Computed values

Crystal & Symmetry & System & experiment & Functional & Volume per atom [Å3/atom] \\
\hline
SO3 (sulfur trioxide) & No. 14 & biaxially strained by +3% in the (010) plane & unstrained SO3 (P21/c): volume 13.78 Å³/atom (diffraction) & r²SCAN+rVV10 & 13 \\